Simulation summary

Compound; Symmetry; Functional; Atomic volume [Å³/atom]; experiment
NbRbI4Cl2; P-1; PBEsol; 35; -
MoZnF6; R-3; PET-OMat-S (machine-learned potential); 15; -
Mo3VNb; Cmcm; PBEsol; 15; -
Y2TeSe; P4mm; LDA+SOC; 25; -
CsLiTiF6; P312; HSE06; 18; CsLiTiF6 (Pbcn): volume 15.73 Å³/atom (295 K, diffraction)
Rb4Cs4TeSe3; I4mm; r2SCAN; 49; -
WMoCuYO8; P1; PET-OMat-S (machine-learned potential); 13; -
Co2Cu2Ni3; P-1; MACE-MPA-0 (machine-learned potential); 11; -